Simulation summary

orthorhombic Sc₄O (scandium oxide) in Cmce, no. 64, +2.4% [001]/[010] shear strain
functional: r2SCAN
mean distance to the nearest neighbour: 2.236 Å
shortest distance from Sc to its first shell of neighbours: 2.222 Å
longest distance from Sc to its first shell of neighbours: 2.260 Å

trigonal WMo₅N₃ (tungsten molybdenum nitride) in P3m1, no. 156, under biaxial strain of +3% in the (0001) plane
functional: r2SCAN
volume: 12.4 Å³/atom

orthorhombic SnSi₂O₆ in C222, no. 21, under biaxial strain of +2.4% in the (001) plane, other dimensions fixed
functional: PBEsol
computed band gap: 3.10 eV

triclinic PdO₂F₂ in P1̄, no. 2, under 1 GPa pressure
functional: HSE06+D3
lattice constant a: 4.746 Å
lattice constant b: 5.342 Å
lattice constant c: 5.612 Å
density: 4.730 g/cm³
mean distance to the nearest neighbour: 1.691 Å
shortest distance from F to its first shell of neighbours: 1.969 Å

triclinic V₂MoO₈ (vanadium molybdenum oxide) in P1, no. 1, P1-ordered
functional: PBEsol
formation energy: -2.20 eV/atom

Al8Sn in I4/mmm
functional: PET-MAD-S 1.6 (machine-learned potential)
lowest optical phonon at the zone centre (negative if imaginary): 79.12 cm⁻¹

monoclinic C₁₄H₁₀N₂ in P2₁/c, no. 14, under 2 GPa pressure
functional: r²SCAN+D3(BJ)
remark: doubtful: the cell may not be fully relaxed; without LO-TO splitting
highest zone-center phonon: 3570 cm-1

orthorhombic Na₂FeC₅N₆H₄O₃ in Pnnm, no. 58, under biaxial strain of -1% in the (001) plane
functional: MS1
volume: 13.6 Å³/atom
experiment: unstrained Na2FeC5N6H4O3 (Pnnm): volume = 13.72 Å³/atom (293 K, diffraction)

triclinic RbCrSnSe₄ (rubidium chromium tin selenide) in P1, no. 1, P1 chemical order, 67% hetero-pairs
functional: MGGAC
largest spin moment on one atom: 3.121 μB

Al4P2AsSb in P3m1
functional: PBEsol
lowest optical phonon at the zone centre (negative if imaginary): 45.96 cm⁻¹

trigonal Ba₃Ta₂CrO₉ (barium tantalum chromium oxide) in P3̄m1, no. 164, +1% [0001] uniaxial strain
functional: PBEsol+DMFT
largest lasting moment of a d shell in the paramagnet: 2.791 μB
largest instantaneous moment of a d shell: 2.945 μB

monoclinic ordered AlSe₀.₅S₀.₅ in P2/m, no. 10
functional: DD-RSH-CAM
computed band gap: 2.71 eV

orthorhombic BaCaPb intermetallic in Pnma, no. 62, under biaxial strain of -0.5% in the (100) plane
functional: PBEsol
volume: 37.3 Å³/atom

triclinic Mg₄CdHgS₆ (magnesium cadmium mercury sulfide) in P1, no. 1
functional: MACE-MPA-0 (machine-learned potential)
bulk modulus: 54 GPa

Fe3CoPtNi7 in Pmmm, +1% biaxial strain in the (001) plane
functional: HSE06
density of states within about 0.4 eV of the Fermi level: 0.203 states/eV per atom
spin polarisation near the Fermi level: -5.62 %
largest spin moment on one atom: 3.528 μB
energy relative to the unstrained cell: 1.644 meV/atom
mean in-plane stress, positive in tension: 2.128 GPa

monoclinic Sb₄S₂TeSeCl₄ in Cm, no. 8
functional: rev-vdW-DF2
remark: doubtful: it relaxed to a cell whose proportions differ from the given one's by over 8%
formation energy: -0.59 eV/atom

monoclinic TaRuCu₃Pt intermetallic in Cm, no. 8, Cm chemical order, 42% hetero-pairs
functional: MS-PBEl
remark: doubtful: it includes the strain energy of another functional's geometry
energy relative to the R3m order: 3.429 meV/atom

ThSi2-type YSi₂
functional: PET-OMat-S (machine-learned potential)
lowest optical phonon at the zone centre (negative if imaginary): 96.02 cm⁻¹

LaVSe4 in I41/a
functional: revPBE0
volume: 27.5 Å³/atom

orthorhombic RbCuZnS₂ (rubidium copper zinc sulfide) in Cmme, no. 67
functional: PET-OMAD-S (machine-learned potential)
formation energy: -0.77 eV/atom

C10H10Fe in P21/c
functional: HSE06+D3
computed band gap: 4.80 eV

rhombohedral In₇P₄Sb₃ in R3m, no. 160
functional: MACE-MPA-0 (machine-learned potential)
bulk modulus: 51 GPa

orthorhombic SnO (tin oxide) in Pmn2₁, no. 31
functional: r²SCAN+rVV10
hole mass (harmonic mean over directions): 0.719 m_e

tetragonal Be₂CdTe₃ (beryllium cadmium telluride) in I4/mmm, no. 139
functional: MS-PBEl
density of states within about 0.2 eV of the Fermi level: 0.313 states/eV per atom